Simulation summary

compound & symmetry & system & experiment & method & remark & result \\
\hline
Pd5AgSi & P4/mmm & - & - & DFT-PBEsol & - & DOS within ~0.4 eV of E_F 0.560 states/eV per atom \\
(0 0 1) Ni₂Co₅ surface & #12 & 5.4 Å slab & - & r2SCAN+rVV10 & - & calculated energy band gap 0.00 eV \\
Ga₄Pd₄Y₃ & #71 & - & - & DFT-r2SCAN & - & a-axis lattice constant 4.162 Å; lattice constant b 7.047 Å; unit-cell edge length c 14.21 Å; calculated density 7.739 g cm⁻³; nearest-neighbor distance averaged over all atoms 2.687 Å; average nearest-neighbor distance around Pd (CN = 6) 2.716 Å \\
La2NiAl4Ge2 & I4/mmm & (100) surface, 6.3 Å film & - & DFT (LDA) & - & work function Φ 3.72 eV \\
(0001) Au₄Y₂Mg₃ surface & #164 & 9.5 Å slab & - & optB88-vdW & doubtful: it includes the strain energy of another functional's geometry & surface energy σ 0.87 J m⁻² \\
Zr₂HfCo₆Si₆ & #139 & - & - & DFT-r2SCAN & - & a-axis lattice constant 3.715 Å; unit-cell edge length c 28.72 Å \\
EuBaH₂Cl₂ & #74 & - & - & PBEsol+SOC & doubtful: the gap is so narrow that the bands may be crossed or inverted & calculated energy band gap 0.03 eV \\
(1 0 0) AlGaPd surface & #107 & 5.0 Å slab & - & DFT-HSE06 & - & calculated energy band gap 0.00 eV \\
(0 0 1) V₃B₃C surface & #63 & 4.4 Å slab & - & DFT-HSE06 & - & calculated energy band gap 0.00 eV \\
CdSbO₂F & #11 & - & - & SevenNet-0+D3(BJ) (machine-learned potential) & - & volume 15.7 Å3/atom \\
(1 0 0) Cu₂SrAs₂ surface & #129 & 10.6 Å slab & bulk Cu2SrAs2 (I4/mmm): band gap 0 eV (metallic, no gap) & DFT-r2SCAN & - & calculated energy band gap 0.00 eV \\
Al₄InAs₂Sb₃ & #8 & - & - & DFT-HSE06 & - & formation energy per atom -0.37 eV/atom \\
Si₂CGe & #26 & neutral V_Si center (site 2 of 4), cell size N_atoms = 32 & - & DFT-r2SCAN & - & maximum host-atom displacement 0.488 Å \\
Bi₂S₂Te & #160 & - & - & evGW0@PBEsol & - & calculated lowest direct bandgap 1.133 eV \\
MoNbTa₂B₄ & #38 & neutral V_B center (site 1 of 3), cell size N_atoms = 24 & - & DFT-HSE06 & - & DOS within ~0.4 eV of E_F 0.211 states/eV per atom \\
ScSbSe₂Te & #8 & atomically thin sheet, number of layers: 3 & - & r2SCAN+rVV10 & - & energy of cleavage 0.32 J m⁻² \\
Ti₄Hf₃N₇ & #160 & - & - & HISS & - & DOS within ~0.4 eV of E_F 0.300 states/eV per atom \\
Sn₃GaSc₂ & - & slab model of the (001) surface, thickness: approx. 8 Å, indexing: ordered cell, substitution: Ge for outermost Sn & - & MVS & - & work function Φ 4.09 eV \\
(1 1 0) half-Heusler BiNiSc surface & - & 8.7 Å slab & - & DFT-HSE06 & - & ionization energy 3.80 eV \\
In5GaTeSe5 & P3m1 & Ge substituting for Ga, 1 in 4 & - & r2SCAN+D3(BJ) & - & a-axis lattice constant 4.046 Å; unit-cell edge length c 25.23 Å; ⟨d⟩ from the doped site to its 4 NNs 2.634 Å; relative change in volume per atom 0.598 % \\
La4PdAg3 & P4/mmm & Cd substituting for Pd, 1 in 4 & - & DFT-r2SCAN & - & substitution energy E_sub 0.83 eV \\
(1 0 0) Zr₅NO₂ surface & #15 & 10.1 Å slab & - & DFT-r2SCAN & - & work function Φ 3.16 eV \\
(0 0 1) SnNa₄Se₄ surface & #114 & 7.3 Å slab & - & WC & doubtful: it includes the strain energy of another functional's geometry & surface energy σ 0.36 J m⁻² \\
ilmenite NiTiO3 & R-3 & - & ordered moment 2.25 μB (ilmenite, for Ni) & DFT-r2SCAN & - & maximum site-projected spin moment 1.643 μ_B \\